Q: What does SevenNet-l3i5 (machine-learned potential) give for Br6FeInV (P312, no. 149) (remark: not the ground state; without LO-TO splitting)?
A: The highest zone-center phonon is 225 cm⁻¹.

Q: What does PET-MAD-S 1.6 (machine-learned potential) give for TiNb2C2 (Immm)?
A: The lowest optical phonon at the zone centre (negative if imaginary) is 210.9 cm⁻¹.

Task: estimate the r2SCAN meta-GGA result for Fe2Hf3Ni (P4/mmm, no. 123) (under uniaxial strain of +3% in the [100] direction).
Answer: density of states within about 0.2 eV of the Fermi level 0.828 states/eV per atom and uniaxial stress, positive in tension 6.520 GPa

Q: What does r2SCAN+D3(BJ) give for STeV (R-3m, no. 166)?
A: The volume is 22.0 Å³ per atom.

Q: What does DFT (PBEsol) give for AgLaSrY (P4mm, no. 99)?
A: The elastic constant C13 is 25.12 GPa, the elastic constant C33 is 37.45 GPa, the elastic constant C44 is 22.59 GPa, the Drude plasma energy (mean over directions) is 2.858 eV, the Drude plasma energy (in the basal plane) is 2.914 eV and the Drude plasma energy (along c) is 2.744 eV.

Q: What does vdW-DF-cx give for L12 Ir3Ta (under 2 GPa)?
A: The volume is 14.7 Å³ per atom.
As measured, Ir3Ta (Pm-3m) at ambient pressure has a volume of 14.67 Å³/atom (diffraction).

Task: estimate the DFT (PBEsol) result for CGe4Si (Cm, no. 8).
Answer: volume 18.2 Å³ per atom

Q: What does rVV10 give for Ga2PdSrZn (I-4m2, no. 119)?
A: The volume is 21.3 Å³ per atom.

Task: estimate the rVV10 result for ordered HfSe2Br1.5Cl0.5 (P1, no. 1).
Answer: bulk modulus 26 GPa

Task: estimate the PBEsol+SOC result for CrH6Na3 (R-3, no. 148).
Answer: largest spin moment on one atom 2.835 μB and largest orbital moment on one atom, in size 0.015 μB

Q: What does DFT (PBEsol) give for strontium aluminum niobate (P4/mmm, no. 123)?
A: The bulk modulus is 177 GPa.

Task: estimate the AM05 result for PtTa5 (C2/m, no. 12) (+1.5% (100) biaxial strain).
Answer: density of states within about 0.2 eV of the Fermi level 0.699 states/eV per atom

Q: What does r2SCAN+D3(BJ) give for ordered Hf0.5Zr0.5SeTe (Cm, no. 8) (-1.5% (100) biaxial strain)?
A: The lowest optical phonon at the zone centre (negative if imaginary) is 61.94 cm⁻¹.

Q: What does r2SCAN meta-GGA give for AuIn (Pnma, no. 62)?
A: The lowest optical phonon at the zone centre (negative if imaginary) is 42.49 cm⁻¹.

Task: estimate the r2SCAN meta-GGA result for YAlN2 (C2/m).
Answer: bulk modulus 131 GPa

Task: estimate the HSE06 hybrid DFT result for ordered ZnSnBiP0.5As0.5 (P1, no. 1) (remark: doubtful: it includes the strain energy of another functional's geometry).
Answer: formation energy -0.08 eV per atom